formula & space group & system & method & remark & result & experimental value \\
\hline
PN2Cl5 & P1 & - & PET-MAD-S 1.6+D3(BJ) (machine-learned potential) & - & G_Hill 2.81 GPa; VRH Young's modulus 7.29 GPa; Poisson's ratio (Voigt–Reuss–Hill average) 0.297 & - \\
C4H12AgN2O6 & C2/c & - & vdW-DF-C09 & - & density of states N(E) averaged over approximately E_F ± 0.4 eV 0.107 states/eV per atom & - \\
Y3Co & Cmcm & - & r²SCAN & - & density of states N(E) averaged over approximately E_F ± 0.2 eV 1.280 states/eV per atom & - \\
Cu3PO4 (cuprous phosphate) & P-43m & - & r²SCAN & - & density of states N(E) averaged over approximately E_F ± 0.2 eV 0.214 states/eV per atom & - \\
Cu2Se3 & Immm & - & GGA-PBEsol & - & volume 18.9 Å³/atom & - \\
LiIr2NaO6 & R3 & - & MACE-MPA-0 (machine-learned potential) & - & G_Hill 58.09 GPa; VRH Young's modulus 154.9 GPa; elastic modulus C11 254.1 GPa; elastic modulus C12 117.2 GPa; elastic modulus C13 128.8 GPa; elastic modulus C33 167.4 GPa & - \\
RuIrCo & P3m1 & - & DFT-LDA & - & density of states N(E) averaged over approximately E_F ± 0.2 eV 1.125 states/eV per atom; spin polarization near the Fermi level 3.72 %; maximum local spin moment 1.328 Bohr magnetons & - \\
PrRhNiPbSb & P4/nmm & - & PET-OMat-S (machine-learned potential) & - & elastic modulus C44 37.90 GPa; Poisson's ratio (Voigt–Reuss–Hill average) 0.347; longitudinal sound velocity v_l (polycrystalline) 3.774 km/s; v_t (polycrystal) 1.828 km/s; Θ_D (elastic) 220.1 K & - \\
K2CdTiO4 & I-4 & - & evGW0@PBEsol & doubtful: differences from other cells or methods may come from unequal k-meshes, smearings or other settings & calculated band gap 4.83 eV & - \\
Ta3Mo5 & Imm2 & at 4 GPa & vdW-DF2 & - & calculated band gap 0.00 eV & - \\
RbPbBi & P63mc & +1% biaxial strain in the (11-20) plane & GW (G0W0 from HSE06) & - & calculated band gap 0.52 eV & - \\
Sr2HfO4 & I4/mmm & at 15 GPa & HSE & - & calculated E_g (direct) 5.447 eV & - \\
AgHoO2 & R-3m & - & GGA-PBEsol & not the ground state & maximum local spin moment 3.821 Bohr magnetons & - \\
Ba2CdZnO2S2 & P3m1 & - & rVV10 & - & electron band mass 0.24 m0 & - \\
V2S5 & P21/m & -0.5% uniaxial strain along [010] & rev-vdW-DF2 & - & calculated band gap 0.00 eV & - \\
TiPt7 & Fm-3m & - & WC & - & density of states N(E) averaged over approximately E_F ± 0.2 eV 1.048 states/eV per atom & - \\
Pb3HgS3Se & R3m & - & PET-OMAD-S (machine-learned potential) & without LO-TO splitting & maximum zone-center phonon frequency (no LO-TO splitting) 215 cm⁻¹ & - \\
stannite BeCu2SnS4 & - & - & GGA-PBEsol & doubtful: the gap is so narrow that the bands may be crossed or inverted & calculated band gap 0.04 eV & - \\
CuPtNi2Al2 & Amm2 & - & r2SCAN+rVV10 & - & formation enthalpy -0.51 eV per atom & - \\
LaGeTe3 & P-31m & - & MACE-MPA-0+D3(BJ) (machine-learned potential) & - & incompressibility 28 GPa & - \\
PbZnBiH & P3m1 & - & WC & - & density of states N(E) averaged over approximately E_F ± 0.2 eV 0.111 states/eV per atom & - \\
Ti2Fe3Al & P4/mmm & +1% uniaxial strain along [001] & EAM (force field) & - & volume 14.0 Å³/atom & - \\
S (elemental sulfur) & C2/c & +4.5% shear strain between [010] and [001] & rev-vdW-DF2 & - & hole effective mass (harmonic mean over directions) 0.387 m0; E_strained − E_unstrained 1.928 meV/atom; shear component of the stress tensor 0.568 GPa & - \\
PdSi2 & Pnnm & - & GGA-PBEsol & - & lowest optical-branch frequency at the BZ center (negative for an imaginary mode) 58.25 cm⁻¹ & - \\
C12H16Cl2AuN4O2 & P-1 & at 2 GPa & HSE06+D3(BJ) & - & calculated band gap 0.00 eV & - \\
K2NaAg3C6 & C2/m & - & GW (G0W0 from HSE06) & - & calculated E_g (direct) 4.450 eV & - \\
ScTa3B4 & Pmm2 & - & GGA-PBEsol & - & density of states N(E) averaged over approximately E_F ± 0.2 eV 0.407 states/eV per atom & - \\
gamma-tellurium(IV) oxide & P212121 & +4.5% shear strain between [010] and [100] & GLLB-SC & - & electron band mass 0.78 m0 & - \\
TaZrInAl & P4mm & - & PET-OMAD-S (machine-learned potential) & - & volume 18.7 Å³/atom & - \\
C7H13Cl2N & P212121 & - & PBEsol+D3 & - & volume 8.7 Å³/atom & volume 9.96 Å³/atom (293 K, diffraction) \\
HfZr2PtAu2Al3 & Amm2 & - & rSCAN & - & density of states N(E) averaged over approximately E_F ± 0.2 eV 0.339 states/eV per atom & - \\
BaCu2SnGe & I4mm & - & r²SCAN & - & lattice parameter along the a axis 4.500 Å; cell parameter along the c axis 10.84 Å; crystallographic density D_x 6.896 g/cm3; ⟨d_NN⟩ 2.714 Å; smallest first-neighbour distance of barium 3.409 Å; maximum distance from Ba to its first-shell neighbors 3.966 Å & - \\